Simulation summary

tetragonal Co3Si(100) in I4/mmm, No. 139, 7.1 Å thick by BLYP -> net magnetization 0.82 μ_B/atom
orthorhombic SrMgAu(010) in Pnma, No. 62, 8.9 Å thick by r²SCAN -> surface energy 0.71 J/m^2
Ti8C2N3 in C2/m, (110) surface, 15.3 Å film by PET-OMAD-S (machine-learned potential) -> surface energy 2.34 J/m^2
4H-Ag in P63/mmc, Zn substituting for Ag (site 2 of 2), 1 in 36 by r2SCAN+SOC -> average DOS within approximately ±0.4 eV of the Fermi level 0.242 states/eV per atom
double perovskite La2NiPtO6(010), 11.3 Å thick by HSE06 -> net magnetization 0.10 μ_B/atom
orthorhombic Mg4Hf4SbAs3 in Amm2, No. 38 by optB88-vdW (remark: doubtful: it includes the strain energy of another functional's geometry) -> formation energy from the elements -0.52 eV atom⁻¹
Ag2MnSnS4 in I-42m, Pb substituting for Ag, 1 in 8 by PBEsol+DMFT -> largest paramagnetic-state d-shell local moment at long times 4.748 μB, maximum equal-time d-shell moment 4.776 μB
hexagonal LaNiSb in P63/mmc, No. 194 by r²SCAN -> unit cell dimension a 4.398 Å, length of lattice vector c 8.535 Å, ρ_calc 7.420 g/cc, mean nearest-neighbor separation 2.798 Å, shortest interatomic distance 2.539 Å [observed: a = 4.406, c = 8.396 Å (X-ray powder diffraction)]
orthorhombic CuGeO3, sheet, 1 layer thick by rVV10 (remark: not the ground state; doubtful: the gap is so narrow that the bands may be inverted) -> conduction-band effective mass 3.16 m_e
orthorhombic Ba2Si in Pnma, No. 62 by HSEsol -> calculated VBM–CBM gap 0.28 eV
SrCaSn2O6 in Pmn21, F substituting for O (site 4 of 4), 1 in 24 by HSE06 (remark: doubtful: it includes the strain energy of another functional's geometry) -> ΔE_sub 0.37 eV
orthorhombic BiSbTe3 in Pmn21, No. 31, sheet, layer count 2 by TM -> VBM depth below vacuum 4.85 eV
orthorhombic Mo2Rh4CoNi in Ima2, No. 46 by r²SCAN -> mean separation ⟨d⟩ between nickel and its 12 closest neighbors 2.656 Å
tetragonal La3Zn2(110) in I4/mmm, No. 139, 7.9 Å thick by HSE06 (remark: doubtful: it includes the strain energy of another functional's geometry) -> surface energy 0.78 J/m^2
Ba2TiMnSe6, (10-10) film, thickness of about 12 Å, with substitution of the outermost Se by Te by r²SCAN -> net magnetization 0.29 μ_B/atom
NbCo2B2 in Cmc21 by SevenNet-l3i5 (machine-learned potential) -> atomic volume 9.8 Å³ per atom